Calculated properties

formula & symmetry & case & theory & result & experiment \\
\hline
Li3TlHg2Te4 & R3m & - & HSE06 & calculated smallest direct band-gap energy E$_{g}$,dir 0.82 eV & - \\
rhombohedral RbTlFe$_{2}$O$_{4}$ & R$\bar{3}$ & - & r2SCAN+U & largest atom-resolved magnetic moment 3.68 μ_B; spontaneous magnetization 0.00 T; min(E$_{non}$-FM) − E$_{FM}$ -324 meV per magnetic atom & - \\
PrMg2PdSn & I4/mmm & - & PBEsol with the coupling to phonons & Sommerfeld constant γ 7.24 mJ/(mol K²) & - \\
HfIr3 & P63/mmc & - & r²SCAN & mass density 20.33 g/cm3; E$_{coh}$ per atom 7.72 eV per atom; DOS(E$_{F}$) 0.551 per eV per atom & - \\
tetragonal Cs$_{2}$CoPdF$_{6}$ & P4/mmm & element: Pd & r2SCAN+U+V (U and V by linear response) & largest magnetic moment on any atom calculated with r2SCAN+U+V 2.67 μ_B & - \\
Li3VO4 & I-42m & - & HSE06 & calculated smallest direct band-gap energy E$_{g}$,dir 5.83 eV & Li3VO4 (Pmn21): optical gap = 3.87 eV (single crystal, UV-visible transmission edge) \\
Fe5O6(OH)2 & Imm2 & - & r²SCAN & calculated band gap 0.00 eV & - \\
TlPb7Cl15 & R3m & - & r2SCAN+rVV10 & volume 29.9 Å3/atom & - \\
tetragonal Rb$_{2}$CoF$_{5}$ & P4/mmm & - & r2SCAN+U & maximal altermagnetic spin-splitting energy 0.05 eV; mean altermagnetic spin-splitting energy ⟨ΔE⟩ 0.003 eV; E(lowest non-altermagnetic order) − E(lowest altermagnetic order) 0.2 meV per magnetic atom & - \\
tetragonal KAgSe & P4/nmm & - & PBEsol & ΔE$_{f}$ -0.65 eV per atom & - \\
tetragonal SrMnPF & P4/nmm & - & r²SCAN & total magnetic moment per atom 0.00 μ_B/atom & - \\
rhombohedral K$_{4}$Ta$_{3}$NbO$_{12}$ & R$\bar{3}$m & - & HSE06 & calculated smallest direct band-gap energy E$_{g}$,dir 3.36 eV; mass density 6.46 g/cm3; energy above the convex hull of competing phases 4 meV atom⁻¹ & - \\